Formula & Symmetry & System & Theory & Remark & Result & measured \\
\hline
tetragonal EuNi2As2 & I4/mmm, no. 139 & (001) biaxial strain, ε = -0.8% & SevenNet-l3i5 (machine-learned potential) & - & energy relative to the unstrained cell 0.636 meV/atom; mean in-plane stress, positive in tension -0.725 GPa & - \\
monoclinic ScInSi2O7 & C2, no. 5 & under +1.5% shear between [010] and [001] & PBE & - & mean distance to the nearest neighbour 1.728 Å; shortest distance from Sc to its first shell of neighbours 2.093 Å; longest distance from Sc to its first shell of neighbours 2.200 Å & - \\
rhombohedral ordered Zr0.8Ti0.2N & R-3m, no. 166 & - & PET-OMat-S (machine-learned potential) & without LO-TO splitting & top optical phonon 523 cm-1 & - \\
rhombohedral LaTiO3 & R-3c, no. 167 & - & LDA & - & density of states within about 0.2 eV of the Fermi level 0.451 states/eV per atom & - \\
tetragonal ordered In0.25Ga0.25Al0.5N & P-42m, no. 111 & at a pressure of 7.5 GPa & PBE & - & change in volume -4.001 % & - \\
monoclinic ordered Ga1.5Al0.5O3 & Cm, no. 8 & - & SevenNet-0 (machine-learned potential) & - & volume 10.6 Å³/atom & - \\
orthorhombic GeSiCSn & Pmm2, no. 25 & at a pressure of 20 GPa & RPBE & - & density of states within about 0.2 eV of the Fermi level 0.218 states/eV per atom; mean Fermi velocity 9.355 10⁵ m/s & - \\
trigonal Ta3Nb2VN6 & P3, no. 143 & (0001) biaxial strain, ε = +2.4% & MACE-MPA-0 (machine-learned potential) & - & volume 11.3 Å³/atom & - \\
cubic CoAg & Pm-3m, no. 221 & - & PBE & - & density of states within about 0.2 eV of the Fermi level 1.220 states/eV per atom; spin polarisation near the Fermi level -75.79 %; largest spin moment on one atom 1.748 μB & - \\
NiSbSe4 & P2/m & +1.5% biaxial strain in the (001) plane & revPBE & - & density of states within about 0.2 eV of the Fermi level 0.552 states/eV per atom; energy relative to the unstrained cell 2.379 meV/atom; mean in-plane stress, positive in tension 0.989 GPa & - \\
Sc2GeSb2Se7 & P-3m1 & - & HSE06 & - & calculated smallest direct gap 0.767 eV & - \\
rhombohedral CoCu4 & R-3m, no. 166 & - & r2SCAN & - & density of states within about 0.2 eV of the Fermi level 0.417 states/eV per atom; spin polarisation near the Fermi level -33.88 %; largest spin moment on one atom 1.903 μB & - \\
hexagonal ordered Na0.5Li0.5BaAs & P-62m, no. 189 & (10-10) biaxial strain, ε = +1.5% & HSE06@PBE & - & calculated band gap 1.44 eV & - \\
Zr3MoC4 & C2/m & +4.5% uniaxial strain along [001], other dimensions held & PBEsol & - & density of states within about 0.2 eV of the Fermi level 0.372 states/eV per atom; energy relative to the unstrained cell 34.13 meV/atom; uniaxial stress, positive in tension 19.56 GPa & - \\
cubic TiNiAl2 & Fm-3m, no. 225 & - & r2SCAN & doubtful & lowest optical phonon at the zone centre (negative if imaginary) 170.5 cm⁻¹ & - \\
hexagonal ordered W0.5Mo0.5S2 & P-6m2, no. 187 & - & PBE & - & hole mass (harmonic mean over directions) 0.671 m_e & - \\
orthorhombic Ge2N2O & Cmc21, no. 36 & - & MACE-MPA-0 (machine-learned potential) & - & volume 14.2 Å³/atom & volume 13.68 Å³/atom (diffraction) \\
fluorite-type CoSi2 & Fm-3m & -4.5% biaxial strain in the (001) plane & PBEsol & - & density 5.215 g/cm³; mean distance to the nearest neighbour 2.289 Å; shortest distance from Co to its first shell of neighbours 2.289 Å; longest distance from Co to its first shell of neighbours 2.289 Å; strain normal to the (001) plane 6.389 % & unstrained CoSi2 (fluorite, Fm-3m): density 4.94 g/cm³ (pycnometry) \\
monoclinic TaMo2Cu2Al6 & Cm, no. 8 & (001) biaxial strain, ε = +1.6% & PBE & - & longest distance from Mo to its first shell of neighbours 2.997 Å; strain normal to the (001) plane -1.597 % & - \\
ZrSnO4 & C2 & +1.5% biaxial strain in the (001) plane, other dimensions held & LAK & doubtful: a control may not isolate what it is meant to, or may not be quite as described & mean electron mass 0.68 m_e & - \\
tetragonal Mn7PtPd6 & P4/mmm, no. 123 & - & PBEsol & - & volume 14.4 Å³/atom & - \\
tetragonal Hf2Zn & I4/mmm, no. 139 & - & PBEsol & - & volume 18.8 Å³/atom & - \\
Ni3Ag3Sn2 & R3m & - & MACE-MPA-0 (machine-learned potential) & - & elastic constant C11 153.7 GPa; elastic constant C12 97.34 GPa; elastic constant C13 80.22 GPa; elastic constant C33 129.3 GPa; elastic constant C44 -3.82 GPa & - \\
tetragonal ZrOS & P4/nmm & +3% uniaxial strain along [110], other dimensions held & PBEsol & - & calculated smallest direct gap 0.738 eV & - \\